Calculated properties

r²SCAN gives tetragonal Ni2Sr2OSe2F2 in #139 (at p = 12 GPa) a lattice constant a of 3.934 Å, a lattice constant c of 16.45 Å, a density of 6.581 g/cm³, a mean distance to the nearest neighbour of 2.280 Å and a mean distance from the Ni site to its 2 nearest neighbours of 1.967 Å.
GAM gives monoclinic GaIn5As2P4 in #5 a calculated smallest direct gap of 0.473 eV.
r²SCAN predicts that rock-salt MgSe in #225 (+3% (110) biaxial strain) has a volume of 21.3 Å³ per atom.
GGA-PBEsol gives tetragonal Li2CsTeBr in #107 a volume of 29.8 Å³ per atom.
SOGGA predicts that TaRh3 in P63/mmc has a volume of 14.1 Å³ per atom. Measurements on TaRh3 (Pm-3m) find a volume of 14.38 Å³/atom (diffraction).
r²SCAN gives monoclinic Ca6SSe5 in #12 a volume of 25.6 Å³ per atom.
PBE0 predicts that tetragonal Zn2CdBeTe4 in #115 has a calculated band gap of 2.97 eV.
mTASK predicts that ScBi3Se4Te2 in Cm has an electron effective mass of 0.34 electron masses.
OFR2 predicts that orthorhombic Ti2MoHfN4 in #25 has a density of states within about 0.2 eV of the Fermi level of 0.486 states/eV per atom.
HSE06+BSE gives RbLi2F3 in I4/mmm a binding energy of the lowest direct exciton of 1.567 eV, an energy of the lowest bright exciton of 8.094 eV and a refractive index at 589 nm with excitons of 1.515.
GGA-PBEsol gives tetragonal Al5In2P7 in #119 a formation energy of -0.46 eV per atom.
GGA-PBEsol gives hexagonal CuBiO2 in #194 (cell parameters taken from YCuO2) a calculated band gap of 0.15 eV.
r²SCAN+SOC gives hexagonal BiCa in #194 (-1.6% (0001) biaxial strain) a density of states within about 0.2 eV of the Fermi level of 0.332 states/eV per atom, a mean Fermi velocity of 7.499 10⁵ m/s and a mean in-plane stress, positive in tension of -1.337 GPa.
MACE-MPA-0 (machine-learned potential) gives Na2LiZr3Rh3Sn3 in Imm2 a bulk modulus of 114 GPa.
HSE gives monoclinic HgCd2S2Se in #8 a calculated band gap of 1.23 eV.
PET-OMat-S (machine-learned potential) gives Cu3Au-type Pt3Ti a volume of 15.3 Å³ per atom. When it is measured, the volume is 14.80 Å³/atom (diffraction).
r²SCAN gives orthorhombic CuLaSe2 in #51 a density of 5.423 g/cm³, a mean distance to the nearest neighbour of 2.646 Å, a lattice constant a of 6.047 Å, a lattice constant b of 6.011 Å, a lattice constant c of 6.072 Å and a mean distance from the Se site to its first shell of neighbours of 2.781 Å. Measurements on CuLaSe2 (monoclinic, P21/c) find a density of 6.65 g/cm³ (X-ray).
HSE gives Ba4Mn4Sn3Ge in I4mm (remark: not the ground state; doubtful) a formation energy of -0.52 eV per atom.
HSE gives BaCaMo4O8 in Amm2 (+3.6% uniaxial strain along [001]) a calculated band gap of 0.00 eV.
GGA-PBEsol gives triclinic SrBaC4 in #2 a mean electronic relative permittivity of 3.732 and a long-wavelength refractive index (mean over directions) of 1.932.
HSE gives Sn2CN4 in Aea2 a calculated band gap of 2.95 eV.
MACE-MPA-0 (machine-learned potential) predicts that orthorhombic In4PdNiCa2 in #38 has a bulk modulus of 52 GPa.
MS2 predicts that monoclinic Al2Na2STeSe2 in #5 (cell parameters taken from Ag2Al2STeSe2) has a calculated band gap of 3.35 eV.
DD-PBE0 gives tetragonal CdLiRbS2 in #119 a calculated band gap of 3.48 eV.